Simulation summary

## G-phase Ni₁₆Cr₆Si₇
r2SCAN meta-GGA results
modulus of rigidity (G): 100 GPa
Young's modulus: 255 GPa

## Sc3S2 in R-3m
r2SCAN meta-GGA results
modulus of rigidity (G): 54 GPa
Young's modulus: 134 GPa

## FeNbB in P-62m
r2SCAN meta-GGA results
modulus of rigidity (G): 169 GPa
Young's modulus: 411 GPa

## Ruddlesden-Popper Zr₂Ba₃S₇ in I4/mmm
r2SCAN meta-GGA results
modulus of rigidity (G): 34 GPa
Young's modulus: 86 GPa
measured: Zr2Ba3S7 (P42/mnm): Young's modulus 69 GPa (nanoindentation of a single crystal)